| crystal | symmetry | system | functional | average volume per atom [Å^3/atom] | observed |
|---|---|---|---|---|---|
| La₄CuIn₃ | Pmm2, orthorhombic | -1% uniaxial strain along [010] | DFT-PBEsol | 29.5 | - |
| lonsdaleite (C) | P63/mmc | started as lonsdaleite | GFN1-xTB (tight binding) | 5.6 | volume 5.56 Å³/atom (diffraction) |